First-principles data

VNi (space group No. 11), [010] axis strained uniaxially by -0.8%
functional: r2SCAN meta-GGA
wavenumber of the lowest-lying optical phonon at the Brillouin zone centre (negative if imaginary): 136.7 cm^-1

rocksalt ZnO (space group No. 225), [001] axis strained uniaxially by -1%
functional: PET-OMat-S (machine-learned potential)
strain energy: 0.349 meV/atom
uniaxial stress (tension positive): -1.065 GPa

Bi4Sb2Se3 (space group P-3m1)
functional: DFT-LDA
elastic stiffness constant C13: 35.83 GPa
elastic stiffness constant C33: 69.40 GPa
elastic stiffness constant C44: 46.08 GPa
Poisson's ratio νH in the Hill approximation: 0.238

Mg3Zn3SnO8 (space group No. 12)
functional: HSE06 hybrid DFT
calculated minimum vertical band gap: 3.609 eV

AuAlSe2 (space group Pccm)
functional: HSE06+D3
average volume per atom: 26.2 Å3/atom

Co4AlIn2Ge (space group No. 47), biaxially strained by +1.5% in the (001) plane
functional: r2SCAN meta-GGA
average volume per atom: 13.7 Å3/atom

ordered In0.4Ga0.2Al0.4Sb (space group No. 160)
functional: AM05
average volume per atom: 31.5 Å3/atom

LiBeAs (space group No. 129)
functional: PET-MAD-S 1.6 (machine-learned potential)
average volume per atom: 14.3 Å3/atom
expt.: volume 14.57 Å³/atom (diffraction)

Ta3N (space group No. 187)
functional: r2SCAN meta-GGA
average volume per atom: 14.7 Å3/atom

L10 PdCu
functional: HISS+SOC
calculated electronic band gap: 0.00 eV
expt.: PdCu (Pm-3m): band gap 0 eV (metallic, no gap)

MgGeN2 (space group No. 122)
functional: WC
average volume per atom: 12.1 Å3/atom

MgPt2In (space group No. 139), biaxially strained by -1.5% in the (001) plane
functional: LAK
mean density of states in a window of roughly ±0.2 eV centred on EF: 0.201 states/eV per atom
Fermi-surface average of vF: 12.08 10⁵ m/s

AgGaBr2I2 (space group P1)
functional: r2SCAN meta-GGA
static dielectric constant: 5.5

Ca2Cu3Si (space group R-3m), on the lattice of Ca2Ir3Si
functional: r2SCAN meta-GGA
ρ0 × λ (∥ c): 11.39 10⁻¹⁶ Ω m²

Sn5C (space group No. 187)
functional: PET-OMAD-S (machine-learned potential)
remark: without LO-TO splitting
highest Γ-point phonon frequency: 491 cm^-1

CsKAg2ZrS4 (space group No. 3)
functional: GGA-PBEsol
transverse sound velocity vt of the polycrystalline aggregate: 1.540 km/s
Debye temperature from elastic constants: 171.6 K

Na2V2Br5Cl (space group Amm2)
functional: HISS
remark: not the ground state
average volume per atom: 30.5 Å3/atom

Ti2Rh (space group No. 139), biaxially strained by +1% in the (100) plane
functional: HSE06 hybrid DFT
mean density of states in a window of roughly ±0.2 eV centred on EF: 0.337 states/eV per atom
Fermi-surface average of vF: 5.354 10⁵ m/s
strain energy: 3.279 meV/atom
mean biaxial stress (tension positive): 3.499 GPa

Ta2HfW3 (space group No. 65), cell parameters taken from Ta2NbW3
functional: r2SCAN meta-GGA
mean nearest-neighbor separation: 2.753 Å
average distance from the Hf site to its 8 nearest neighbors: 2.827 Å

Ca2MgSbBi (space group No. 36)
functional: PET-OMAD-S+D3(BJ) (machine-learned potential)
average volume per atom: 27.6 Å3/atom

BaCoIn3 (space group No. 221), cell parameters taken from BaRuIn3
functional: PBEsol+SOC
remark: doubtful
magnetization M: 0.00 μ_B/atom

MgZn2O3 (space group No. 119), biaxially strained by -0.75% in the (110) plane
functional: r2SCAN meta-GGA
average lattice thermal conductivity at 300 K: 33.85 W/m-K
lattice thermal conductivity perpendicular to the c axis at 300 K: 37.95 W/m-K
average lattice thermal conductivity of the isotopically pure crystal at 300 K: 36.62 W/m-K

ZrHfAg (space group No. 129)
functional: rev-vdW-DF2
ΔHf: -0.06 eV per atom

FrK2F3 (space group No. 164)
functional: LAK
ΔHf: -2.93 eV per atom

InS (space group No. 42)
functional: HSE06+D3
average volume per atom: 27.2 Å3/atom
expt.: InS (Pnnm): volume 23.29 Å³/atom (diffraction)

Lu2AlSi2 (space group No. 71), cell parameters taken from Hf2AlSi2
functional: GGA-PBEsol
dimensionless electron–phonon coupling λel-ph: 0.280
conduction-electron mean free path at 300 K: 9.955 nm

Lu2ZrInO (space group No. 123), cell parameters taken from Y2ZrInO
functional: AM05
mean density of states in a window of roughly ±0.2 eV centred on EF: 0.734 states/eV per atom

In3GaAl2P4As2 (space group No. 8)
functional: HSE06 hybrid DFT
remark: doubtful: it includes the strain energy of another functional's geometry
ΔE_mix vs. Cm Ga2AlP2As and Cm In2AlP2As: -4.258 meV/atom

InGeS (space group No. 166)
functional: rVV10
remark: without LO-TO splitting
highest Γ-point phonon frequency: 271 cm^-1

ordered In0.2Ga0.8P0.6As0.4 (space group No. 160)
functional: HSE06 hybrid DFT
calculated minimum vertical band gap: 1.601 eV

RbLuIn2I6 (space group No. 146)
functional: GGA-PBEsol
Debye temperature from elastic constants: 63.79 K

Al2B3P4As (space group R3m)
functional: DFT-LDA
harmonic average of the effective mass of holes over crystal directions: 0.390 m₀